Crystal, Symmetry, System, observed, Functional, Remark, Calculated smallest direct gap [eV]
In2Te5, "I4/m, #87", "+2.25% uniaxial deformation along [001], cell otherwise fixed", -, PBE+D3(BJ)+SOC, -, 0.904
WMo2S6, "P3m1, #156", uniaxial strain ε = +2% along [11-20], -, PBEsol, -, 1.498
Sn2Si3, Cm, -, -, PBE, -, 0.331
TiSnS4, P-3m1, +0.8% biaxial strain in the (0001) plane, -, GW (G0W0 from PBE), -, 1.504
BiAsSeTe2, -, "atomically thin sheet, constrained to the BiInSeTe2 lattice", -, HSE03, -, 1.125
BaSrTi2O6, "Pm, #6", uniaxial strain ε = -1.5% along [100], "BaSrTi2O6 (alloy, Pm-3m): smallest direct gap 3.96 eV (film, optical transmittance)", HSE06, -, 3.984
ordered Ge0.5Si0.5O2, "Cmmm, #65", applied [010]–[100] shear of +4.5%, -, GW (G0W0 from LDA), -, 5.062
alpha-Si3N4, -, pressure: 1.5 GPa, "Si3N4 (P31c) at ambient pressure: optical gap 5.6 eV (powder, diffuse reflectance edge)", optB88-vdW, -, 4.828
GeSi2O6, "C2, #5", "biaxially strained by +1.6% in the (100) plane, cell otherwise fixed", -, PBEsol, -, 4.829
ordered SnSe1.5Te0.5, -, atomically thin sheet, -, PBE, doubtful: the gap is so narrow that the bands may be crossed or inverted, 0.178
NaSi, "I41/acd, #142", -, -, PBE0@PBE, -, 2.015
rhombohedral CsGeBr3, "R3m, #160", applied [0001]–[11-20] shear of +1.5%, -, rev-vdW-DF2, -, 0.604
ordered Zn0.5Cd0.5Te, "P-4m2, #115", "biaxially strained by +3.6% in the (001) plane, cell otherwise fixed", -, LDA, -, 0.643
PbGe2SiO8, Pmmm, on the lattice of SnGe2SiO8, -, HSE06, -, 2.295
ordered Si0.5Sn0.5, "R-3m, #166", -, -, GW (G0W0 from PBE), -, 0.903
paraelectric SrBi2Ta2O9, "I4/mmm, #139", -2% biaxial strain parallel to (001), unstrained SrBi2Ta2O9 (Cmc21): band gap 3.94 eV (photoconductivity), PBEsol, -, 2.451
B1 LiCl, -, "+1.6% uniaxial deformation along [001], cell otherwise fixed", unstrained LiCl (Fm-3m): band gap 9.4 eV, GW (G0W0 from PBE), -, 8.951
Ba2ZrTiO6, "P4mm, #99", "biaxially strained by +2% in the (001) plane, cell otherwise fixed", -, PBE0, -, 4.525
Cu2GaAlTe4, "I-4, #82", uniaxial strain ε = +2.4% along [100], "Cu2GaAlTe4 (alloy, I-42d): band gap 1.42 eV (nanostructure)", PBE+D3(BJ), -, 0.344
Ba4HfSnTi2O12, Amm2, -, -, LDA, -, 2.321
cubic PbTiO3, Pm-3m, -, -, HSEsol, -, 2.719
ordered Si0.5Ge0.5, "R-3m, #166", -, -, GW (G0W0 from PBEsol), -, 1.567
YAlSe3, "R32, #155", -3% biaxial strain parallel to (0001), -, PBE0@PBE, -, 2.748
ordered Sn0.2Ge0.4Si0.4, "R3m, #160", -, -, r2SCANh, -, 0.466
MgC2, "I4/mmm, #139", -, -, HSE06@PBE, -, 4.775
PbZrO3, "Amm2, #38", -3% biaxial strain parallel to (100), -, r²SCAN, -, 3.167
half-Heusler YPdBi, -, -, "band gap 0.1 eV (4.6 K, scanning tunnelling spectroscopy)", r²SCAN, doubtful: the gap is so narrow that the bands may be crossed or inverted, 0.140
BSb, -, atomically thin sheet, -, HSE06@PBE, -, 0.597
CsRbCl2, P4/mmm, -, -, HSE06, -, 6.443
MgSc2SiO6, P-6m2, -, -, HSE06, -, 3.368
AlScTa2O8, "P2, #3", pressure: 4 GPa, -, PBEsol, -, 3.854
wurtzite ZnS, P63mc, -, band gap 3.87 eV, mBJ, -, 3.698